Simulation summary

[r2SCAN meta-GGA] CoScC (space group #12): states at the Fermi level per eV per atom of its element (Sc 3d) = 0.39, states at the Fermi level per eV per atom of its element (Co 3d) = 0.42, states at the Fermi level per eV per atom of its element (C 2p) = 0.14
[r2SCAN+rVV10] VSbO2F6 (space group #2): elastic constant (C44) = 12.5 GPa, elastic constant (C55) = 15.3 GPa, elastic constant (C66) = 17.3 GPa, elastic constant (C14) = 0.6 GPa, elastic constant (C15) = -0.1 GPa, elastic constant (C16) = -4.4 GPa
[r2SCAN+rVV10] MnAuTe2 (space group P21/m): field gradient Vzz (Mn) = -0.31 ×10²¹ V/m², field gradient's asymmetry (Mn) = 0.44, quadrupole coupling size (Mn) = 2.48 MHz, highest NQR line (Mn) = 0.719 MHz
[r2SCAN+U] PtCoPr2O6 (space group #14): nearest neighbours (Pt–O) = 2.03 Å, nearest neighbours (Co–O) = 2.05 Å, nearest neighbours (Pr–O) = 2.38 Å
[r2SCAN meta-GGA] Zn6PtIr (space group #69): mean Bader charge (Ir) = -0.89 e, mean Bader charge (Pt) = -0.89 e, mean Bader charge (Zn) = 0.30 e
[r2SCAN with spin–orbit coupling] monoclinic GeO2 (space group #14): valence spin splitting = 0.00 meV, valence spin splitting coefficient α = 0.00 eV Å, conduction spin splitting = 0.00 meV, conduction spin splitting coefficient α = 0.00 eV Å
[r2SCAN meta-GGA] Ba2Ca(HPO4)2(H2PO4)2 (space group P21/c): energy of formation = -2.34 eV/atom
[HSE06 hybrid DFT] WFeLaCaO6 (space group #1): calculated least direct gap = 1.43 eV
[r2SCAN meta-GGA] KLuSe2O8 (space group #148): mean electron mass = 0.59 m_e
[r2SCAN meta-GGA] GaRuY2C (space group #123): nearest neighbours (Ru–C) = 1.94 Å, nearest neighbours (Y–C) = 2.47 Å, nearest neighbours (Y–Ga) = 3.14 Å
[r2SCAN+U] SnMn2LiO6 (space group #1): calculated band gap = 0.07 eV
[r2SCAN meta-GGA] RhNbTa2 (space group #123): field gradient Vzz (Ta) = 3.70 ×10²¹ V/m², field gradient's asymmetry (Ta) = 0.00, quadrupole coupling size (Ta) = 284 MHz, highest NQR line (Ta) = 60.8 MHz, field gradient Vzz (Nb) = 9.39 ×10²¹ V/m², field gradient's asymmetry (Nb) = 0.00
[r2SCAN meta-GGA] GaRhRuNb (space group #216): site moments (Nb) = 0.11 μB, site moments (Ru) = 0.35 μB, site moments (Rh) = 0.42 μB
[r2SCAN+rVV10] SnS (space group #87): calculated least direct gap with spin-orbit coupling = 1.51 eV; vs measured: SnS (orthorhombic alpha, Pnma): smallest direct gap 1.5 eV
[r2SCAN meta-GGA] In3Au2PtSc2Y (space group #38): mean Bader charge (Y) = 1.73 e, mean Bader charge (Sc) = 1.63 e, mean Bader charge (Pt) = -1.66 e, mean Bader charge (Au) = -1.79 e, mean Bader charge (In) = 0.09 e
[r2SCAN meta-GGA] MnCoRh4Ga2 (space group P4/mmm): plasma frequency = 4.09 eV, rms Fermi velocity = 5.89 ×10⁵ m/s, resistivity times mean free path = 21.9 ×10⁻¹⁶ Ω m², lowest plasma frequency = 3.99 eV, highest plasma frequency = 4.13 eV, resistivity times mean free path along best axis = 21.4 ×10⁻¹⁶ Ω m²
[r2SCAN meta-GGA] Cu2Pd5Nb (space group #139): wavelength (dip in reflectance) = 600 nm, reflectance (dip in reflectance) = 60 %
[r2SCAN+rVV10] SnSbSe4 (space group #12): absorption of a small sphere in water (400 to 700 nm) = 4.9 μm²/μm³, absorption of a small sphere in water (700 to 1350 nm) = 5.4 μm²/μm³
[r2SCAN meta-GGA] Ni3NbMg2Sb3 (space group #9): volume = 18.0 Å³/atom
[r2SCAN meta-GGA] Ir2Lu5 (space group #15): states at Fermi level with spin-orbit coupling = 0.69 per eV per atom, cohesive energy with spin-orbit coupling = 5.56 eV/atom
[r2SCAN+rVV10] Ag2SeBr5 (space group Cmcm): states at the Fermi level per eV per atom of its element (Ag 4d) = 0.004, states at the Fermi level per eV per atom of its element (Se 4p) = 0.25, states at the Fermi level per eV per atom of its element (Br 4p) = 0.046
[r2SCAN meta-GGA] GaPt5Sc6 (space group #10): calculated band gap with spin-orbit coupling = 0.00 eV
[r2SCAN meta-GGA] ZnLa2Ge6 (space group #64): mean Bader charge (La) = 1.45 e, mean Bader charge (Zn) = 0.16 e, mean Bader charge (Ge) = -0.51 e
[r2SCAN shifted to the HSE06 gap] Ce2MnO2S2 (space group C2/m): refractive index at long wavelengths = 2.27, electronic permittivity = 5.13, refractive index at 589 nm = 2.35, birefringence at long wavelengths = 0.050, birefringence at 589 nm = 0.031, Abbe number = 18
[r2SCAN+rVV10] PuK2CsCl6 (space group #146): site moments (Pu) = 4.71 μB
[r2SCAN meta-GGA] LuNiGe3 (space group Cmmm): mean Bader charge (Lu) = 1.66 e, mean Bader charge (Ni) = -0.58 e, mean Bader charge (Ge) = -0.36 e
[r2SCAN meta-GGA] NiCo (space group #62): volume = 10.6 Å³/atom
[r2SCAN meta-GGA] KRu(SO4)2 (space group C2/m): hole mass (along a) = 5.3 m_e, hole mass (along b) = 7.5 m_e
[r2SCAN+U] GeVMoO6 (space group #7): bulk modulus = 243 GPa
[r2SCAN meta-GGA] Co2CrMo (space group #123): interband ε2 (0.5 eV) = 52, interband ε2 (0.75 eV) = 35, interband ε2 (1 eV) = 39, interband ε2 (1.25 eV) = 43, interband ε2 (1.5 eV) = 48, interband ε2 (2 eV) = 37
[r2SCAN meta-GGA] Co2VNbGe2 (space group #6): electrons per atom (filled shells, Nb 4d) = 4.2, band centre from the valence band top (filled shells, Nb 4d) = -2.28 eV, electrons per atom (filled shells, V 3d) = 3.9, band centre from the valence band top (filled shells, V 3d) = -1.51 eV, electrons per atom (filled shells, Co 3d) = 7.9, band centre from the valence band top (filled shells, Co 3d) = -1.76 eV
[r2SCAN meta-GGA] In2NbTa3C2 (space group #156): elastic constant (C11) = 320 GPa, elastic constant (C12) = 88.6 GPa, elastic constant (C13) = 132 GPa, elastic constant (C33) = 307 GPa, elastic constant (C44) = 119 GPa, elastic constant (C14) = -0.6 GPa